Simulation summary

Calculations on the AuZr(101) surface [P4/nmm, tetragonal] (12.2 Å slab) with MS-PBEl yield an electron work function of 4.38 eV. With HISS, we obtain for the AgBaMg2Zn(100) surface [I4mm, tetragonal] (4.6 Å slab) (remark: doubtful) a density of states within about 0.2 eV of the Fermi energy of 0.483 states/eV per atom. Calculations on the Al3As4Ga2P(010) surface [Imm2, orthorhombic] (8.0 Å slab) with HSE06 yield a surface energy per unit area of 0.78 J/m2. Calculations on MgSc2Sn2 [P4/mbm, tetragonal] with v2-sregTM yield a density of states within about 0.2 eV of the Fermi energy of 0.413 states/eV per atom. Calculations on the (110) surface of Nb5Mo4Al [P4/mmm] (6.9 Å film) with r²SCAN yield a surface energy per unit area of 2.62 J/m2. With r²SCAN, we obtain for a neutral H interstitial in WMo2VTe8 [P-6m2] (36-atom cell) a calculated E_LUMO − E_HOMO of 0.106 eV. Calculations on the Ag4La5Sn(110) surface [P4/mmm, tetragonal] (10.5 Å slab) with GGA-PBEsol yield a density of states within about 0.2 eV of the Fermi energy of 1.152 states/eV per atom. Calculations on Cu incorporated on the Cd sublattice (CuCd) (site 4 of 5) in Cd5STe5Zn [P3m1, trigonal] (1 in every 15 substituted) with HSEsol yield a calculated maximum gap around the Fermi energy of 1.248 eV and a calculated E_LUMO − E_HOMO of 0.000 eV. With GAM, we obtain for a neutral Ge monovacancy (VGe) (site 4 of 4) in FeGe4La2 [Amm2, orthorhombic] (35-atom cell, chemical potentials of the pure elements) (remark: doubtful: it includes the strain energy of another functional's geometry) a formation energy E_f of 1.33 eV. With v2-sregTM, we obtain for the (100) surface of TaRu [Cmmm] (12.2 Å film) an electron work function of 3.99 eV. With LDA, we obtain for a 2D sheet of lizardite (H4Mg3O9Si2) [P31m, trigonal] (2 monolayers) a cleaving energy of 1.24 J/m2. Calculations on Co4Ir3 [P-1, triclinic] with LDA yield a density of states within about 0.4 eV of the Fermi energy of 1.454 states/eV per atom, a spin polarization near EF of -2.83 % and a maximum atom-resolved spin moment of 1.180 μ_B. With optB88-vdW, we obtain for In2TaTi5 [I4/mmm, tetragonal] (remark: doubtful: it includes the strain energy of another functional's geometry) a ΔHf of -0.09 eV per atom. With HSE06, we obtain for a neutral Pb vacancy (site 5 of 5) in Pb7SnS6Se2 [P2/m] (32-atom cell) a calculated E_LUMO − E_HOMO of 0.000 eV. With r²SCAN, we obtain for the (001) surface of ScPtAl [Pnma] (15.0 Å film) a nearest-neighbor distance averaged over all atoms of 2.569 angstrom, a slab thickness between the outermost nuclei of 13.71 angstrom and a shortest nearest-neighbor distance of 2.484 angstrom. Calculations on Mg2Si [Pnma] with optB86b-vdW (remark: doubtful: it includes the strain energy of another functional's geometry) yield a ΔHf of -0.13 eV per atom. In the lab, Mg2Si (Fm-3m) shows a formation enthalpy of -67 kJ/mol. Calculations on AlBAs2 [P-4m2] with MN15-L yield a calculated maximum gap around the Fermi energy of 1.008 eV and a calculated E_LUMO − E_HOMO of 1.008 eV. With WC, we obtain for Ta incorporated on the Cu sublattice (TaCu) in beta-CCuNS [P63mc, hexagonal] (1 in every 8 substituted) (remark: doubtful: the moment doesn't fit the electron count, so bands are partly filled on this k-mesh) a total spin moment per cell of 1.864 μ_B and a maximum atom-resolved spin moment of 0.655 μ_B. Calculations on Mo incorporated on the Ni sublattice (MoNi) in NiSi [Pmmn, orthorhombic] (1 in every 16 substituted) with GGA-PBEsol yield an energy of substitution of 1.00 eV. Calculations on the (110) surface of RhPtCu4 [P4/mmm] (3.8 Å film) with r²SCAN yield a nearest-neighbor distance averaged over all atoms of 2.473 angstrom, a slab thickness between the outermost nuclei of 2.086 angstrom and a shortest nearest-neighbor distance of 2.445 angstrom. Calculations on Co3La7Y [P3, trigonal] with mBEEF yield a density of states within about 0.4 eV of the Fermi energy of 1.103 states/eV per atom. Calculations on a neutral Sr vacancy (site 1 of 2) in LiSr3Ru2O9 [P-3] (45-atom cell) with HSE06 yield a density of states within about 0.4 eV of the Fermi energy of 0.384 states/eV per atom. With SOGGA, we obtain for Pb incorporated on the Al sublattice (PbAl) (next to 9 Al and 3 Cr) in Al5Cr [C2/c, monoclinic] (1 in every 30 substituted) (remark: doubtful: it includes the strain energy of another functional's geometry) an energy of substitution of 2.29 eV. With rVV10, we obtain for a 2D sheet of F6InScSn [P3, trigonal] (1L) a ΔHf of -2.90 eV per atom. With r2SCAN-L, we obtain for Se2Si [P21/c, monoclinic] a calculated maximum gap around the Fermi energy of 2.462 eV and a calculated E_LUMO − E_HOMO of 2.462 eV. In the lab, Se2Si (phase not stated) shows a band gap of 2.4 eV. With r2SCAN+SOC, we obtain for La incorporated on the Ba sublattice (LaBa) in BaZn2 [Imma, orthorhombic] (1 in every 8 substituted) a density of states within about 0.4 eV of the Fermi energy of 0.628 states/eV per atom. With GGA-PBEsol, we obtain for the (010) surface of In4HgTe3 [P2/c] (8.7 Å film) a density of states within about 0.2 eV of the Fermi energy of 0.363 states/eV per atom. With GGA-PBEsol, we obtain for the BaCoSi2(100) surface [Pmmn, orthorhombic] (9.7 Å slab) a surface energy per unit area of 1.23 J/m2. With r²SCAN, we obtain for the As2W(010) surface [Cmc21, orthorhombic] (17.6 Å slab) an electron work function of 4.91 eV. Calculations on P incorporated on the N sublattice (PN) in InN2Zr3 [P63/mmc, hexagonal] (1 in every 12 substituted) with r²SCAN yield a lattice constant a of 3.297 angstrom, a unit cell dimension c of 20.40 angstrom, a ⟨d⟩ from the doped site to its 6 NNs of 2.477 angstrom and a relative variation of the volume per atom of 2.545 %. Calculations on the Cd2HgMg2S5(010) surface [Cm, monoclinic] (4.1 Å slab) with HISS yield a calculated smallest valence-to-conduction band gap at the same k-point of 3.781 eV. Calculations on the CoNi2Zn(110) surface [P4/mmm, tetragonal] (3.6 Å slab) with GGA-PBEsol yield a net magnetization of 0.65 Bohr magnetons per atom.